Calculated properties

## Se8 Sn3 Ti1, freestanding sheet, at the lattice parameters of ZrSn₃Se₈
v2-sregTM results
electronic density of states near the Fermi level (within about 0.2 eV): 0.101 states/eV per atom

## C1 Lu2 N2 O2 (P3̄m1)
PBEsol+SOC results
remark: doubtful
harmonic average of the effective mass of holes over crystal directions: 4.725 mₑ

## C1 Lu6 N2 (C2/m)
PBEsol results
remark: without LO-TO splitting
maximum zone-center phonon frequency (no LO-TO splitting): 501 cm^-1

## Ag1 In2 Mn1 Te4 (I4̄2m)
r2SCAN results
electronic density of states near the Fermi level (within about 0.2 eV): 0.344 states/eV per atom
spin polarization near the Fermi level: -69.60 %
highest spin magnetic moment among all atomic sites: 4.119 μB

## Ir3Co4Rh (P4mm)
MACE-MPA-0 (machine-learned potential) results
K_0: 274 GPa

## crystalline borazine (BNH₂), pressure: 1 GPa
non-SCC DFTB+LJ (tight binding) results
theoretical min. direct gap: 5.950 eV

## Co1 Ga1 Ni2 (P4/mmm), ε_biax = -2% in the (001) plane
HSE06 results
theoretical E_g: 0.0 eV

## ordered Sn₀.₅Si₀.₅O₂ (R3m)
r2SCAN results
electron effective mass m*: 0.59 mₑ

## Ge1 Sc1 Y1 (I4/mmm)
PBEsol results
ΔH_f: -0.8 eV/atom

## calcite-type iron borate (R3̄c), ε = +2% along [0001], all other strain components zero
PBEsol results
harmonic average of the effective mass of holes over crystal directions: 0.858 mₑ
highest spin magnetic moment among all atomic sites: 3.831 μB
total energy per atom referenced to zero strain: 2.229 meV per atom
σ_uniaxial (tensile > 0): 4.378 GPa
measured: unstrained FeBO3 (R-3c): ordered moment 4.7 μB (for Fe, at 77 K)

## Co2 Mo1 Si3 Ti3 (Amm2)
mBEEF results
electronic density of states near the Fermi level (within about 0.2 eV): 0.542 states/eV per atom

## Nb5 Ni1 Pt1 Ti1 (Pmm2), ε_biax = +0.75% in the (100) plane
r2SCAN results
cell volume per atom: 17 Å³/atom

## ilmenite-type zinc metatitanate (R3̄), under uniaxial strain of +0.5% in the [0001] direction
HSE06 results
a: 5.068 Å
lattice constant c: 14.00 Å
mass density: 5.158 g/cm^3
average distance from each atom to its closest neighbor: 1.900 Å
shortest O–neighbor distance in the first coordination shell: 1.867 Å
longest O bond length in the first coordination shell: 2.249 Å
measured: unstrained ZnTiO3 (R-3): density 5.16 g/cm³; unstrained ZnTiO3 (ecandrewsite (ilmenite type), R-3): a = 5.077, c = 13.92 Å (powder)

## Pd3 Sc2 Y1 (P4/mmm), ε_biax = -1.6% in the (001) plane
PBEsol results
electronic density of states near the Fermi level (within about 0.2 eV): 0.669 states/eV per atom
average of the two in-plane principal stresses (tension taken as positive): -3.242 GPa

## BaMgAg2Nb2O8 (P-3)
r2SCAN results
mass density: 5.615 g/cm^3
average distance from each atom to its closest neighbor: 2.006 Å
a: 5.681 Å
lattice constant c: 7.314 Å
avg. NN distance at the Nb site (4 neighbors): 1.856 Å

## barium magnesium fluoride (Cmcm), under uniaxial strain of +3% in the [010] direction
SCAN0 results
theoretical min. direct gap: 10.29 eV
measured: unstrained BaMgF4 (Cmc21): optical gap 9.5 eV (absorption onset from transmission and excitation spectra)

## Cd1 Pb1 Se4 Sn2 (Cmme)
r2SCAN results
remark: doubtful: it includes the strain energy of another functional's geometry
energy relative to the ordered I4/mmm structure: 8.137 meV per atom

## CrAlF6 (P4/mmm), spins up-up-down
WC results
magnetic moment per atom: 0.1 μB per atom

## Pt6 Sn1 Ta1 (P4/mmm), ε_biax = -4.5% in the (001) plane
HSE06 results
electronic density of states near the Fermi level (within about 0.2 eV): 0.472 states/eV per atom

## Au1 Ba4 Co2 Zn1 (P6̄m2), at the lattice parameters of Ba₄Rh₂AuZn
r2SCAN results
magnetic moment per atom: 0.3 μB per atom

## S4 Se1 Te1 Zr3, freestanding sheet
HSE06@PBE results
electron affinity χ: 4.7 eV

## C₂₂H₁₂N₂O₂S (P1̄), pressure: 1 GPa
HSE06+D3(BJ) results
theoretical min. direct gap: 1.407 eV

## Ca4Ag3Ge (R-3m)
r2SCAN results
a: 5.158 Å
lattice constant c: 25.65 Å
mass density: 4.692 g/cm^3
average distance from each atom to its closest neighbor: 3.126 Å
shortest Ge–neighbor distance in the first coordination shell: 3.130 Å
longest Ge bond length in the first coordination shell: 3.141 Å

## D1a WNi₄
PBEsol results
cell volume per atom: 11 Å³/atom
measured: volume 11.67 Å³/atom (diffraction)